DFT results

B1 TiC, +1.5% strain applied along the [001] axis by DFT (r2SCAN) → volume 10.2 Å³/atom; vs measured: unstrained TiC (Fm-3m): volume 10.13 Å³/atom (diffraction)
Ni2In3 (P-3m1, No. 164), -1.6% strain applied along the [11-20] axis by DFT (r2SCAN) → volume 17.5 Å³/atom; vs measured: unstrained Ni2In3 (P-3m1): volume 17.65 Å³/atom (diffraction)
Y4RuCo (I422, No. 97) by DFT (r2SCAN) → volume 23.9 Å³/atom
laitakarite (Bi4Se3) (R-3m, No. 166), biaxially strained by +3% in the (0001) plane by DFT (LDA) → volume 29.8 Å³/atom; vs measured: unstrained Bi4Se3 (R-3m): volume 30.08 Å³/atom (diffraction)
Ca2In3GaTe8 (Pm, No. 6), biaxially strained by +1.2% in the (010) plane by BLYP → volume 39.5 Å³/atom
BaNiZnBr6 (P312, No. 149) by hybrid DFT (HSE06) → volume 31.0 Å³/atom
cristobalite-type PNO (I212121, No. 24), +0.8% strain applied along the [100] axis by DFT-PBEsol → volume 12.7 Å³/atom
WGa3 (Pmm2, No. 25) by MACE-MPA-0 (machine-learned potential) → volume 15.7 Å³/atom
VTi3Si2Ge2 (Pm, No. 6) by SevenNet-0 (machine-learned potential) → volume 15.0 Å³/atom
BeHgGe2P4 (I-4) by hybrid DFT (HSE06) → volume 19.8 Å³/atom
LuZnNO (P4/mmm) by DFT (r2SCAN) → volume 11.9 Å³/atom
BaZnBiH (P3m1) by DFT (LDA) → volume 22.8 Å³/atom
KIn2F7 (Cmmm) by DFT (r2SCAN) → volume 15.0 Å³/atom; vs measured: KIn2F7 (P21/m): volume 14.44 Å³/atom (diffraction)
PbSnO3 (R-3, No. 148), at 9 GPa by DFT-PBEsol → volume 14.3 Å³/atom; vs measured: PbSnO3 (Fd-3m) at ambient pressure: volume 15.39 Å³/atom (diffraction)
VTa4TiC6 (P-3m1) by r2SCAN+D3(BJ)-ATM → volume 10.6 Å³/atom
GaAlAsSb (Pmc21) by SCAN0 → volume 25.3 Å³/atom